Computed values

Q: What does DFT-r2SCAN give for cubic AlPtV (F-43m)?
A: The calculated band gap is 0.21 eV.

Task: estimate the DFT-r2SCAN result for the tetragonal SnGaLuBa2O3 (101) surface (P4/nmm).
Answer: work function 2.80 eV

Q: What does r2SCAN+U+rVV10 give for orthorhombic In2Cu2O5 (Pna21)?
A: The bulk modulus is 147 GPa.

Q: What does PET-MAD corrected by r2SCAN, by classical dynamics give for Ba3Ti3O6(BO3)2 (P-62m) (element: O, temperature: 1200, vacancies: 2) (remark: an upper limit)?
A: The log10 of O's tracer diffusion coefficient (or its upper limit) at 1200 K with 2% of its sites empty, in dynamics under a potential corrected by DFT is -8.19 cm²/s and the log ionic conductivity of O (or its upper limit) at 1200 K with 2% of its sites empty is -2.55 log₁₀ of S/cm.

Q: What does the study of adsorption in HSE06+D4 (starting from r2SCAN's structures) give for the (0001) surface of SrCa3SnSi (R-3m)?
A: The adsorption energy of O by HSE06+D4 is -0.21 eV, the adsorption energy of S by HSE06+D4 is -1.88 eV and the adsorption energy of O less that of S by HSE06+D4 is 1.67 eV.

Q: What does DFT-r2SCAN give for the (011) surface of Sr2MoO5 (P1) (remark: a learned potential puts a cut that couldn't be used 0.11 J/m² lower)?
A: The semilocal electron affinity is 3.68 eV and the semilocal ionisation energy is 6.13 eV.

Task: estimate the DFT-r2SCAN result for cubic Ni2Y2O7 (Fd-3m) (element: O).
Answer: energy of a vacancy of O in a face -0.85 eV

Q: What does DFT-r2SCAN give for hexagonal ytterbium trialuminide (P63/mmc)?
A: The shear modulus is 50 GPa and the Young's modulus is 122 GPa.
Experimentally, YbAl3 (Pm-3m) has a shear modulus of 73.6 GPa (polycrystal, 295 K, resonant ultrasound spectroscopy) and a Young's modulus of 174 GPa (polycrystal, pulsed electric current sintered, resonant ultrasound spectroscopy).

Task: estimate the SCAN result for orthorhombic MoNaO3 (Cmcm).
Answer: calculated band gap 0.00 eV

Task: estimate the DFT-HSE06 result for trigonal ZnBiAsO6 (P-31c).
Answer: calculated least direct gap 0.20 eV and calculated band gap with spin-orbit coupling 0.22 eV

Q: What does DFT-PBEsol give for orthorhombic Au3CuPa2 (Fmmm)?
A: The energy of formation is -0.40 eV/atom.

Task: estimate the DFT-r2SCAN result for cubic Ti3Cu3O8 (P4332).
Answer: energy of formation -2.28 eV/atom

Task: estimate the r2SCAN+rVV10 result for monoclinic MgSi24As28 (C2/m).
Answer: energy of formation -0.08 eV/atom

Q: What does DFT-r2SCAN give for carbon in an interstitial position in tetragonal Tl3Pd12Ta (P4/mmm)?
A: The binding energy of one added C atom is -0.99 eV, the volume that one added C atom takes up is 7.5 Å³ and the change of the cell's net moment with one C atom added is 0.00 μB.

Q: What does DFT-r2SCAN give for monoclinic ZrTeO4 (P21/c)?
A: The net moment is 0.00 μB/atom.

Task: estimate the r2SCAN+U result for the (100) surface of Ce2O(PO4)2 (Cmce) (on: cation).
Answer: adsorption energy of H2O on a metal or metalloid ion -0.87 eV, adsorption energy of NH3 on a metal or metalloid ion -1.01 eV and adsorption energy of H2O on a metal or metalloid ion less that of NH3 0.14 eV